Calculated properties

2L α-In2Se3 (AbBcA/BaCcB, tetrahedral sides outward), at +2% biaxial strain, sites lettered from the bottom, anions in capitals by HSE06 on r2SCAN+rVV10 geometries (remark: not checked against measurements) → calculated band gap 1.18 eV
first intermediate in the aqueous cleavage of the Ti-O bond of Ti(OH)3-OTi(OH)3 (a cluster model of TiO2) by HO2⁻ (keeping its O-O bond), 3 further explicit waters, etchant at 1 mol/L, a path on which the metal first binds the new group; at this point: with the bond whole and a new group other than water on the metal by ωB97M-V/SMD//B3LYP-D4 → Ti-O Wiberg bond order (bond to the leaving group) 0.65, intrinsic atomic orbital charge on the central Ti 1.37 e, intrinsic atomic orbital charge on the leaving O -0.79 e
α-cristobalite SiO2(101) with 4.9 single silanols per nm², reaction O-Hf(OMe)3* + H2S → O-Hf(OMe)2(SH)* + MeOH (co-reactant's ligand exchange; following O-H* + Hf(OMe)4 → O-Hf(OMe)3* + MeOH; the grafted Hf is bonded to one O and one OH of the surface), 1.63 nm² cell by transition-state theory on HSE06-D3(BJ)//r2SCAN+rVV10 (remark: r2SCAN+rVV10 missed its lab check on barriers; the products lie above the transition state) → log10 of the rate constant of crossing the barrier in s⁻¹ (from the adsorbed state, 300 °C) 10.1, log10 of the rate constant of crossing the barrier in s⁻¹ (from the adsorbed state, 400 °C) 10.3
pristine (111) facet of Cu, ordered monolayer of the alkyne C12H5F17 (R-C≡CH → RCC* + ½ H2, R = 1H,1H,2H,2H-perfluorodecyl), 2.6 molecules per nm², 1 per cell by rev-vdW-DF2 (remark: this kind of calculation missed its lab check) → monolayer thickness (from the uncoated surface's top atom to the molecules', not counting H) 11.7 Å
amorphous 2:1:1 indium-gallium-zinc oxide, O atom (bonded to 1 In, 1 Ga and 2 Zn; 2.47 Å from the defect) at an O vacancy (charge 0; the missing O was bonded to 1 In, 1 Ga and 1 Zn; nearest metals Ga at 1.5 Å, In at 1.7 Å, Zn at 2.0 Å, Ga at 3.1 Å and Zn at 3.5 Å) by r2SCAN (remark: such values missed their lab check; a learned potential made the glass) → quadrupole coupling C_Q of ¹⁷O -3.30 MHz, field-gradient asymmetry η 0.40
otherwise clean Si(001)-2×1, reaction Cl* + H* → HCl(g) (recombinative desorption) at facing atoms of two dimer rows (Si-Cl and Si-H), 2.36 nm² cell by r2SCAN+rVV10 (remark: not checked against measurements; a state with two lone dangling bonds may have a lower, spin-polarized form) → reaction energy (to the separated products) 2.75 eV, reaction energy (to the adsorbed products, before desorption) 2.34 eV, desorption energy of the gaseous product 0.40 eV
removal of one neutral chlorine atom from FeCl2⁺ in vacuum to leave FeCl⁺ by ωB97M-V//ωB97X-D3(BJ) (remark: not checked against measurements) → dissociation energy at 0 K 2.26 eV
clean TiN(100) surface, reaction MoCl5 → MoCl4* + Cl* at a full inhibitor layer of acetic acid (bound by AcOH → C2H3O2* + ½ H2; 5.6 per nm²), 1.78 nm² cell by optB88-vdW//r2SCAN+rVV10 (remark: not checked against measurements; from a constrained structure, not a true saddle) → transition-state energy (relative to the separated reactants) 0.63 eV, shift of the transition-state energy by the inhibitor (inhibited less uninhibited surface, each at its best site) 5.69 eV
rutile TiO2 with 1 Hf for Ti in 8 formula units, (101) film clamped to the lattice of MoO2, space group P1, the ideal rutile cell's axes by LDA (remark: not checked against measurements; for one orientation of the dopants; the cell is polar, so this may be a frozen ferroelectric's response; undoped rutile TiO2 comes out much too soft; includes local shifts around the defects) → ionic polarization from formal charges 4.6 μC/cm²
3-atom Co cluster on the Ir(111) surface, lowest form found, unreacted with the surface by r2SCAN+rVV10 (remark: this method missed its lab check) → binding energy per atom against isolated adatoms (positive if bound) 0.23 eV, energy to detach one atom as an isolated adatom 0.59 eV, binding energy per atom against free atoms (positive if bound) 4.31 eV
single Al adatom supported on a MoS2 monolayer sheet by rev-vdW-DF2 (remark: the same calculation in r2SCAN+rVV10 missed its lab check on metal adatoms) → adsorption energy from the free atom (negative if bound) -1.520 eV
monoclinic (P21/c) ZrO2 with Sc on 3.12% of the cation sites and Cl on 1.56% of the anion sites, stress-free, one quasi-random Zr31ScO63Cl cell by r2SCAN (remark: not checked against measurements) → mean optical permittivity 4.90
reaction MoO2Cl2* + SiCl3* → MoO2Cl* + SiCl4* on the Si-terminated Mo3Si(110) surface by RPBE//rev-vdW-DF2 → activation barrier from the separately adsorbed reactants 1.14 eV
Y–Bi pair (neutral atoms, isolated), lowest electronic state found, relative to the separate atoms by scalar-relativistic MP2 (remark: not checked against measurements) → interaction energy (0.5 Å apart) 3781.7 eV, interaction energy (0.6 Å apart) 2092.8 eV, interaction energy (0.7 Å apart) 1237.4 eV, interaction energy (0.8 Å apart) 750.0 eV, interaction energy (0.9 Å apart) 465.7 eV, interaction energy (1 Å apart) 298.9 eV
a free-standing (100) film of 6 cation layers cut from antipolar orthorhombic (Pbca) ZrO2, indexed on a 10.1 × 5.3 × 5.1 Å cell, 2×1 cell, bare by HSE06 on r2SCAN+rVV10 geometries (remark: not checked against measurements; the k-mesh can miss a band edge) → ionisation energy (mean of both faces) 8.65 eV, electron affinity (mean of both faces) 3.55 eV, calculated band gap (counting any surface states) 5.10 eV
otherwise H-covered Ge(110), reaction H2S(g) → SH* + H* (dissociative adsorption) at two bonded surface atoms (bare Ge and bare Ge), 1.36 nm² cell by r2SCAN+rVV10 (remark: this method missed its lab check on barriers) → activation barrier (from the adsorbed state) 0.40 eV, transition-state energy (relative to the separated reactants) -0.32 eV, reverse barrier 1.54 eV
gas-phase negative ion formation via e⁻ + Ru(O)H → RuO + H⁻ by CCSD(T)//ωB97X-D3(BJ) (remark: not checked against measurements; some of this molecule's thresholds have a large triples correction) → thermochemical threshold energy at 0 K 2.05 eV
hydroxylated monoclinic HfO2(001) with 7.6 bridging OH/nm², reaction O-H* + HfCl4 → O-HfCl3* + HCl (first ligand exchange), 1.06 nm² cell by HSE06-D3(BJ)//r2SCAN+rVV10 (remark: r2SCAN+rVV10 missed its lab check on barriers; a higher saddle may lie on the way; a lower path may exist; the saddle covers only a later part of the step) → activation barrier (from the adsorbed state) 1.48 eV, transition-state energy (relative to the separated reactants) -1.58 eV, reverse barrier (from the adsorbed products) 0.66 eV
chain-C6 adsorbed on Si-terminated MnP-type RhSi(011) (axes b < a < c), chain-C6: a chain of bare carbon atoms by rev-vdW-DF2 → shortest bond from adsorbate C to surface Si 1.79 Å, shortest bond from adsorbate C to surface Rh 2.08 Å, longest C-C bond length within the adsorbate 1.43 Å
gaseous CuCp, name: (cyclopentadienyl)copper by ωB97X-D3(BJ) → zero-point energy 2.257 eV
β-silicon nitride, H_{i}, net spin 0 μB at charge +1 and 1 μB at charge 0, in a metastable form at charge +1 by DD-r2SCAN (remark: a lower electronic state was found; one charge is never the lowest (negative U); such values missed their lab check) → relaxation energy (charge +1, from the geometry of charge 0) 4.49 eV
amorphous 1:1:4 indium-gallium-zinc oxide, O atom (bonded to 1 In, 1 Ga and 1 Zn; 3.33 Å from the defect) at interstitial H (charge +1; as a hydroxyl; nearest metals Ga at 2.5 Å, Zn at 2.5 Å, Zn at 2.6 Å, Zn at 2.7 Å and In at 2.8 Å) by r2SCAN (remark: not checked against measurements; a learned potential made the glass; without the cell's charged background, about 0.2 eV higher per unit of positive charge; with the core hole its sign may differ) → initial-state O 1s binding-energy shift (relative to its element's mean in the defect-free film) -0.39 eV, initial-state O 1s binding-energy shift (relative to the same atom without the defect) -0.07 eV
(11-20) surface of α-AlF3, reaction Al* + 3 F* + Al(CH3)3(g) → Al vacancy + AlF2(CH3)(g) + AlF(CH3)2(g) at a top Al atom (originally bonded to 5 F), 1.39 nm² cell by ωB97M-V//r2SCAN+rVV10 (remark: r2SCAN+rVV10 missed its lab check on which materials etch) → overall reaction energy per atom removed 3.63 eV
InGaZnO4 with an amorphous structure, O atom (neighbours Ga at 1.80 Å (which has 4 O), Ga at 1.92 Å (5 O), In at 2.05 Å (6 O); 3.41 Å from the defect) at an O vacancy (charge +2; the missing O was bonded to 2 Ga and 1 Zn; nearest metals Ga at 2.3 Å, Zn at 2.6 Å, Ga at 3.0 Å, Ga at 3.4 Å and Zn at 3.4 Å) by r2SCAN with half a core hole (remark: such values missed their lab check; a learned potential made the glass) → shift of the onset of the O K-edge absorption (relative to the same atom without the defect) -0.06 eV, shift of the centroid of the O K-edge absorption (relative to the same atom without the defect) 0.01 eV
Si replacing Ti in the Ti3AlC(001)/m-HfO2(001)/Ti3AlC(001) MIM stack, in the electrode's outer plane at interface 1, at a site bonded to 4 Al + 1 C + 1 O, 7.5×10¹³ per cm² by r2SCAN (remark: one site in one model; includes another atom's leaving its site) → length of the Si atom's shortest bond, to C 1.99 Å, Bader charge of the Si atom -0.55 e
bare Mo(110), reaction iPrOH → OiPr* + H* (by O-H scission; iPrOH = isopropanol), 1.12 nm² cell by rev-vdW-DF2//r2SCAN+rVV10 (remark: r2SCAN+rVV10 missed its lab check on barriers) → activation barrier (from the adsorbed state) 0.28 eV, transition-state energy (relative to the separated reactants) -0.75 eV
SiI2 adsorbed on CsCl-type RuSi(110) with Ru/Si termination by RPBE//rev-vdW-DF2 (remark: the same calculation in rev-vdW-DF2 missed its lab check on binding energies; some starts fell apart, so it may be short-lived) → harmonic free energy of adsorption at 10 Pa (200 °C) -0.11 eV, harmonic free energy of adsorption at 10 Pa (300 °C) 0.15 eV, harmonic free energy of adsorption at 10 Pa (400 °C) 0.41 eV
the coincidence interface of Al-terminated θ-CuAl2(001) with Ti(0001), matched at 3:15 surface cells, rotated by 15°, Ti strained by 0.1% and -3.6% by r2SCAN (remark: not checked against measurements; an idealized interface; the partner is strained, as a thick film wouldn't be; the partner has distorted; the interface was relaxed in a higher electronic state; its electronic or magnetic state is unsure) → work of cleaving inside the CuAl2, leaving its interfacial layer attached 2.17 J/m²
bare α-Al2O3 (0001) substrate, surface Al atom (bonded to 3 O, and to I of the adsorbate; 0.8 Å above the adsorbate-free surface's top heavy atom; one of 3 alike) beside reacted SiI4 (split into I3Si (on Al and O) and I (on Al)), coverage 0.73 per nm² by r2SCAN+rVV10 (remark: other products may be lower) → shortest bond length Al-O 1.71 Å, longest bond length Al-O 1.88 Å, bond length Al-I (to the adsorbate) 2.50 Å
CH3CCH/Rh(111) by RPBE//rev-vdW-DF2 (remark: the same calculation in rev-vdW-DF2 missed its lab check on binding energies) → harmonic free energy of adsorption at 10 Pa (200 °C) -0.57 eV, harmonic free energy of adsorption at 10 Pa (300 °C) -0.31 eV, harmonic free energy of adsorption at 10 Pa (400 °C) -0.05 eV
gaseous bis(diethylamino)silane (SiH2(NEt2)2), C atom (bonded to 3 H and C; one of 4 alike), isolated molecule by r2SCAN+rVV10 → bond length C-H 1.09 Å, bond length C-C 1.52 Å
Pt3Al (space group P4/mbm, tetragonal) by rev-vdW-DF2 → formation energy -0.70 eV per atom; vs expt.: formation enthalpy = -280 kJ/mol (quoted from the de Boer 1988 and Pretorius 1991 compilations)